formula; symmetry; case; theory; remark; result; measured
CoAgSn4; P4/mmm; -; MACE-MPA-0 (machine-learned potential); -; ΔE_f 0.0 eV atom⁻¹; -
OsP₄Si₄; P1, no. 1; uniaxial strain ε = -3% along [010]; DFT-r2SCAN; -; "softest optical mode frequency at q = 0 (negative if unstable) 192.6 cm⁻¹; mean clamped-ion dielectric constant 13.28; long-wavelength index of refraction (isotropic average) 3.644"; -
Al5P2As3; I-4m2; -; DFT-HSE06; -; computed min. direct gap 2.272 eV; -
MgCd2Zn2Se5; R3m; -; DFT-r2SCAN; -; volume per atom 26 Å³/atom; -
CaPdGa2Si; Imm2; -; mBEEF; doubtful: it includes the strain energy of another functional's geometry; ΔE_f -0.6 eV atom⁻¹; -
Ag₂CdS₄Zr; I4̄2m, no. 121; -; DFT (LDA); doubtful; hole effective mass (harmonic mean over directions) 1.516 m₀; -
BaCaSn; P4/nmm; -; DFT-PBEsol; -; ΔE_f -0.7 eV atom⁻¹; -
SrPbBr2Cl2; P-4m2; -; LDA (VWN); doubtful: it includes the strain energy of another functional's geometry; E_mix (ref. SrPbCl₄ and SrPbBr₄, both P4/mmm) 12.51 meV per atom; -
Ba2SrSeO6; Fm-3m; -; DFT-r2SCAN; -; "crystallographic density D_x 6.048 g/cm^3; average nearest-neighbor distance 2.103 Å; unit cell dimension a 8.387 Å; mean distance between the strontium site and the 6 closest atoms 2.380 Å"; -
InMgRbSr; F4̄3m, no. 216; -; DFT-PBEsol; -; ΔE_f 0.1 eV atom⁻¹; -
MgCd3HgS5; R3m; -; PET-OMat-S+D3(BJ) (machine-learned potential); -; volume per atom 25 Å³/atom; -
CoIn₂Sn; P6₃/mmc, no. 194; -; r2SCAN+SOC; -; computed bandgap energy 0.0 eV; -
F₆HfKTl; P312, no. 149; -; DFT-HSE06; -; computed min. direct gap 6.215 eV; -
Co₄Fe₃Ge; P4/mmm, no. 123; -; DFT-r2SCAN; -; softest optical mode frequency at q = 0 (negative if unstable) 159.7 cm⁻¹; -
h-BN; P6₃/mmc, no. 194; uniaxial strain ε = -0.5% along [112̄0]; rev-vdW-DF2; -; "softest optical mode frequency at q = 0 (negative if unstable) 45.70 cm⁻¹; Tr(κ_L)/3 at 300 K 198.8 W/mK; lattice thermal conductivity perpendicular to the c axis at 300 K 295.5 W/mK; c-axis lattice thermal conductivity at 300 K 5.510 W/mK; Tr(κ_L)/3 at 300 K with zero isotopic mass variance 245.1 W/mK"; "unstrained BN (graphite-like, P63/mmc): thermal conductivity = 25.12 W/(m K) (ceramic); unstrained BN (hexagonal, P63/mmc): thermal conductivity = 400 W/(m K) (in the basal plane, 298 K, bulk, approximate), thermal conductivity = 3 W/(m K) (along c, approximate value)"
ordered In₀.₂₅Al₀.₅Ga₀.₂₅As₀.₂₅P₀.₇₅; Pm, no. 6; -; PET-MAD-S 1.6 (machine-learned potential); -; ΔE_f -0.5 eV atom⁻¹; -
LuNbO₄; C2/m, no. 12; -; DFT-r2SCAN; -; "mean clamped-ion dielectric constant 4.055; long-wavelength index of refraction (isotropic average) 2.014"; -
BiNbO₄; C2/c, no. 15; under biaxial strain of -2% in the (001) plane; DFT-r2SCAN; without LO-TO splitting; highest optical phonon frequency at Γ 753 cm⁻¹; unstrained BiNbO4 (Pnna): highest zone-centre phonon = 894 cm⁻¹ (powder, Raman scattering at room temperature)
AuPdTi₆; Pm3̄, no. 200; -; DFT-HSE06; -; density of states within about 0.2 eV of the Fermi energy 0.768 states/eV per atom; -
SrNi3; R-3m; -; AM05+U+SOC; -; density of states within about 0.2 eV of the Fermi energy 0.993 states/eV per atom; -
ordered AlNb₂Mo₀.₅W₂.₅; Cm, no. 8; -; DFT-r2SCAN; -; bulk modulus K 224 GPa; -
CoGaMn₂; F4̄3m, no. 216; -; DFT-r2SCAN; doubtful: the run may have ended in a false, metastable or unconverged electronic or spin state; ΔE_f -0.2 eV atom⁻¹; -
AuCuNi₄Sn₂; Amm2, no. 38; -; SevenNet-l3i5 (machine-learned potential); -; volume per atom 14 Å³/atom; -
AlGa₄InP₄Sb₂; C2, no. 5; -; DFT (LDA); -; electron effective mass 0.06 m₀; -